DFT results

TaMo2W3Al2 (C2), -1.5% biaxial strain in the (001) plane | rev-vdW-DF2 | theoretical band gap 0.0 eV
Na2CuSnCl6 (R3), at 0.5 GPa | MACE-MPA-0 (machine-learned potential) | mean atomic volume 25 A^3/atom
CuPt3Au3In3 (P3m1) | PET-OMat-S (machine-learned potential) | C44 18.52 GPa | Voigt-Reuss-Hill Poisson ratio ν_VRH 0.413 | polycrystalline P-wave velocity 3.239 km s⁻¹ | v_t (polycrystal) 1.247 km s⁻¹ | θ_D from elastic constants 156.7 K
Mn3FePt4 (P4/mmm) | r2SCAN (remark: not the ground state) | a 2.880 Å | lattice parameter c 14.21 Å | ρ 14.11 g/cm3 | mean distance to the closest neighbouring atom 2.693 Å
In2B2Al3As7 (R3m), -3% biaxial strain in the (0001) plane | LDA | mean atomic volume 20 A^3/atom
SnSe2 (tin diselenide) (P63/mmc) | rSCAN (remark: doubtful: it includes the strain energy of another functional's geometry) | energy relative to the I4/mcm phase 62.51 meV/atom
MgHg3STe3 (R3m) | PBEsol+D3(BJ)+SOC | theoretical band gap 0.0 eV
C14 TiCr2, -2.25% biaxial strain in the (10-10) plane, other dimensions held | HSE06 | theoretical band gap 0.0 eV
TiHg (P4/nmm) | r²SCAN+SOC | net magnetization 0.3 μB/atom
MgAg2SnSe4 (I-42m), +1.5% biaxial strain in the (110) plane | r2SCAN | mean atomic volume 28 A^3/atom
Sr5N2SeS (Cm) | PBEsol | hole eff. mass (directional harmonic avg.) 1.810 m_0
MnNiGe (P63/mmc) | PBEsol | ΔH_f -0.3 eV per atom
BaIrAlO6 (P312) | N12 | mean atomic volume 14 A^3/atom
Be2Cd2Se3Te (C2) | r2SCAN | mean atomic volume 24 A^3/atom
Mn6S4SeTe (Cm), +1.5% uniaxial strain along [001] | SOGGA (remark: not the ground state) | net magnetization 2.5 μB/atom
Mg2Pt4AlGa3 (Fmm2) | LDA (remark: doubtful: it includes the strain energy of another functional's geometry) | ΔH_f -0.7 eV per atom
TaVAu4Ni2 (C222) | r2SCAN | mean atomic volume 15 A^3/atom
Nb3VO8 (Pmmm), -0.8% uniaxial strain along [100] | SevenNet-l3i5 (machine-learned potential) | mean atomic volume 12 A^3/atom
CrMg6 (Fm-3m) | r²SCAN+SOC (remark: not the ground state) | net magnetization 0.5 μB/atom
AlYAg2 (Fm-3m) | WC | mean atomic volume 19 A^3/atom
Al2O3 (alumina) (P63/mmc) | LC-ωPBE | theoretical band gap 11.9 eV [measured: Al2O3 (phase not stated): band gap 8.8 eV (direct)]
VO2 (vanadium dioxide) (Fmm2) | r2SCAN | net magnetization 0.3 μB/atom
KIrS2 (P-3m1) | HISS (remark: without LO-TO splitting) | maximum zone-center phonon frequency (no LO-TO splitting) 358 cm-1
FePt4Pd4 (I4/mmm), on the lattice of FePt4Ni4 | PBEsol | net magnetization 0.5 μB/atom
Pd4In3 (R-3), +2.25% uniaxial strain along [1-100] | r2SCAN | theoretical band gap 0.0 eV
ZrTiMo2Si2 (Pmn21) | HSE06 | DOS within ~0.4 eV of E_F 0.359 states/eV per atom
Rh3Ni7 (C2/m), -1% biaxial strain in the (100) plane | PBEsol | DOS within ~0.2 eV of E_F 1.706 states/eV per atom | spin polarization ratio near the Fermi energy -32.40 % | highest spin magnetic moment among all atomic sites 0.614 μB | strain energy per atom 3.388 meV/atom | mean in-plane stress (negative in compression) -4.472 GPa
NiCuGaAl (F-43m) | LDA | mean atomic volume 12 A^3/atom
PdCu4 (Immm) | PET-OMAD-S (machine-learned potential) | mean atomic volume 12 A^3/atom [measured: PdCu4 (P42/m): volume 12.44 Å³/atom (diffraction)]
N-niobium pentoxide (C2/m), +3% biaxial strain in the (100) plane, other dimensions held | HSE06 | theoretical minimum vertical band gap 3.591 eV | strain energy per atom 28.34 meV/atom | mean in-plane stress (negative in compression) 9.841 GPa [measured: unstrained Nb2O5 (orthorhombic T-phase, Pbam): band gap 3.42 eV (powder, UV-vis spectroscopy)]
AgCNS (C2/c), +3% uniaxial strain along [100], other dimensions held | PBEsol | theoretical minimum vertical band gap 2.575 eV
Ta5B6 (Cmmm) | PBEsol | mean atomic volume 11 A^3/atom [measured: volume 10.61 Å³/atom (diffraction)]